First-principles data

Li₃Ca₂Ni₃N₃ (P2/m) | r2SCAN (remark: the magnetic order is undecided) | maximum magnetic moment on an individual atom: 0.62 μB | volume magnetization μ0M: 0.00 T | modulus of the electron spin polarization P(EF): 0.00 % | energy gain of the FM state over the most stable alternative spin configuration: -1 meV per magnetic atom
MnFeCo₂ (Fm3̄m) | r2SCAN | maximum magnetic moment on an individual atom: 3.14 μB | volume magnetization μ0M: 2.31 T | modulus of the electron spin polarization P(EF): 28 % | energy gain of the FM state over the most stable alternative spin configuration: 244 meV per magnetic atom
Lu₂MnSn₂ (C2/m) | r2SCAN | maximum magnetic moment on an individual atom: 3.75 μB | volume magnetization μ0M: 0.00 T | modulus of the electron spin polarization P(EF): 0.00 % | energy gain of the FM state over the most stable alternative spin configuration: -106 meV per magnetic atom
Co₃GaGe₂ (P6/mmm) | r2SCAN | maximum magnetic moment on an individual atom: 0.92 μB | volume magnetization μ0M: 0.00 T | modulus of the electron spin polarization P(EF): 0.00 % | energy gain of the FM state over the most stable alternative spin configuration: -18 meV per magnetic atom
Cu2Sc2O5 (Pna21) | HSE06 (remark: the magnetic order is undecided) | maximum magnetic moment on an individual atom: 0.72 μB | volume magnetization μ0M: 0.00 T | energy gain of the FM state over the most stable alternative spin configuration: 0.0 meV per magnetic atom
GdYAl (Pnma) | r2SCAN (remark: the magnetic order is undecided) | maximum magnetic moment on an individual atom: 7.45 μB | volume magnetization μ0M: 1.15 T | modulus of the electron spin polarization P(EF): 58 % | energy gain of the FM state over the most stable alternative spin configuration: 2 meV per magnetic atom
LaCeN₂ (R3̄m) | r2SCAN (remark: the magnetic order is undecided) | maximum magnetic moment on an individual atom: 0.47 μB | volume magnetization μ0M: 0.00 T | modulus of the electron spin polarization P(EF): 0.00 % | energy gain of the FM state over the most stable alternative spin configuration: -2 meV per magnetic atom
honeycomb sodium iridate | r2SCAN (remark: the magnetic order is undecided) | maximum magnetic moment on an individual atom: 0.45 μB | volume magnetization μ0M: 0.17 T | modulus of the electron spin polarization P(EF): 100 % | energy gain of the FM state over the most stable alternative spin configuration: -1 meV per magnetic atom [measured: ordered moment = 0.22 μB (single crystal, for Ir, single-crystal neutron diffraction)]
MnPd₅ (Cmmm) | r2SCAN (remark: the magnetic order is undecided) | maximum magnetic moment on an individual atom: 4.18 μB | volume magnetization μ0M: 0.72 T | modulus of the electron spin polarization P(EF): 27 % | energy gain of the FM state over the most stable alternative spin configuration: 3 meV per magnetic atom
K₂Ni₃F₈ (C2/m) | r2SCAN (remark: the magnetic order is undecided) | maximum magnetic moment on an individual atom: 1.71 μB | volume magnetization μ0M: 0.36 T | energy gain of the FM state over the most stable alternative spin configuration: 0.0 meV per magnetic atom
VNiGa (P6₃/mmc) | PBEsol | maximum magnetic moment on an individual atom: 0.61 μB | volume magnetization μ0M: 0.00 T | modulus of the electron spin polarization P(EF): 0.00 % | energy gain of the FM state over the most stable alternative spin configuration: -6 meV per magnetic atom
TaMn₂B₄ (Immm) | r2SCAN | maximum magnetic moment on an individual atom: 2.36 μB | volume magnetization μ0M: 0.878 T | modulus of the electron spin polarization P(EF): 19 % | energy gain of the FM state over the most stable alternative spin configuration: 61 meV per magnetic atom